Computed values

GdMoO4Br (P-1, no. 2) / r²SCAN (remark: the magnetic order is undecided) / net moment: 0.00 μB per atom
TaNb2VTe8 (R3m, no. 160) / r²SCAN (remark: the magnetic order is undecided) / largest atomic moment: 1.34 μB / magnetisation: 0.13 T / size of the spin polarisation at Fermi level: 2 % / lead of parallel spins over the best other order: 0.0 meV per magnetic atom
W3Si4 (I4/mmm, no. 139) / the bands' velocities (r²SCAN, with PBEsol's spin-orbit correction) / plasma energy in r2SCAN: 2.55 eV
lead metagermanate (R-3, no. 148) / Boltzmann equation in r²SCAN+rVV10 / share of the lattice thermal conductivity that is tunnelling between modes at 300 K by the Boltzmann equation in r2SCAN: 2.01 % / ratio of the best direction's lattice thermal conductivity to the worst's at 300 K by the Boltzmann equation in r2SCAN: 8.05 / lattice thermal conductivity in its worst direction at 300 K by the Boltzmann equation in r2SCAN: 1.98 W/(m K) / mean width of the phonons, as a share of their frequency, at 300 K by the Boltzmann equation in r2SCAN: 1.14 % / mean lattice thermal conductivity at 300 K by the Boltzmann equation in r2SCAN: 11.28 W/(m K)
TmTaB4 (Pbam, no. 55) / r²SCAN / volume: 10.7 Å³ per atom
BaCdSe2 (Pnma, no. 62) / HSE06, on the structure from r²SCAN+rVV10 / electronic permittivity in HSE06: 6.01
BYF (C2/m, no. 12) / r²SCAN0 / electronic permittivity: 2.32 / lowest optical vibration at Γ: 77 cm⁻¹ / highest vibration at Γ, with the longitudinal shift: 516 cm⁻¹
TiMoRe2 (Fm-3m, no. 225) / r²SCAN, from the Fermi surface / mean plasma frequency: 3.95 eV
ErNi3Al9(10-11) slab (R32, no. 155), NM calculation / r²SCAN / surface energy: 1.73 J/m²
ordered Mg0.125Zn0.875Te (F-43m, no. 216) / r²SCAN+rVV10 / energy of formation: -0.58 eV per atom
CeAg2Si2 (I4/mmm, no. 139) / r²SCAN / volume: 19.3 Å³ per atom [observed: volume = 19.19 Å³/atom (diffraction)]
lead sesquioxide (P2_1/c, no. 14) / Boltzmann equation in r²SCAN / share of the lattice thermal conductivity that is tunnelling between modes at 300 K by the Boltzmann equation in r2SCAN: 19.19 % / ratio of the lattice thermal conductivity in r2SCAN at 300 K in the best direction to that in the worst: 1.22 / lattice thermal conductivity in r2SCAN at 300 K in the worst direction: 1.75 W/(m K) / mean width of the phonons, as a share of their frequency, in r2SCAN at 300 K: 3.6 % / mean lattice thermal conductivity at 300 K by the Boltzmann equation in r2SCAN: 1.99 W/(m K)
L10 CoPt (P4/mmm, no. 123) / r²SCAN / shear modulus: 98 GPa / Young's modulus: 258 GPa [observed: CoPt (phase not stated): Young's modulus = 196.13 GPa (tempered after quenching, partly ordered)]
ThCr2Si2-type LaCo2Si2 / r²SCAN / density: 6.40 g/cm³ / energy above competing phases: -67 meV/atom / cohesive energy: 5.20 eV/atom / states at Fermi level: 0.58 per eV per atom
Ba3Ga4O9 (P-1) / r²SCAN / calculated least direct gap: 3.68 eV
Zr2Pd3P3 (Pnma), (410) surface / r²SCAN / surface energy: 1.23 J/m²
NaZn4Sb3 (P63/mmc), (10-11) surface / r²SCAN+rVV10 / surface energy: 0.49 J/m²
ordered Mg0.8Zn0.2Se (P2_1, no. 4) / DD-r²SCANH with spin-orbit coupling / excess of the least direct gap over the band gap by DD-r2SCANH: 0.00 eV
titanium dioxide-II / r²SCAN / energy of formation: -3.33 eV per atom [observed: TiO2 (phase not stated): formation enthalpy = -3.264 eV/atom (298 K)]
ScCo (Pm-3m, no. 221) / time-dependent r²SCAN / main peak of electron energy loss by TDDFT: 15.8 eV
Ba4UN4(100) slab (C2, no. 5) / r²SCAN / surface energy: 0.30 J/m²
Sr3Ge2P4 (P2_1/c, no. 14) / Boltzmann equation in r²SCAN+rVV10 / share of the lattice thermal conductivity that is tunnelling between modes at 300 K by the Boltzmann equation in r2SCAN: 5.85 % / ratio of the best direction's lattice thermal conductivity to the worst's at 300 K by the Boltzmann equation in r2SCAN: 1.29 / lattice thermal conductivity in its worst direction at 300 K by the Boltzmann equation in r2SCAN: 4.02 W/(m K) / mean width of the phonons, as a share of their frequency, at 300 K by the Boltzmann equation in r2SCAN: 1.16 % / mean lattice thermal conductivity at 300 K by the Boltzmann equation in r2SCAN: 4.53 W/(m K)
Ag2NiMnO4 (P2/c, no. 13) / r²SCAN+U / net moment: 0.00 μB per atom
BaAg2SnS4 (I222, no. 23) / HSE06 with spin-orbit coupling where it matters, at 300 K / density-of-states mass of the holes in HSE06: 0.48 mₑ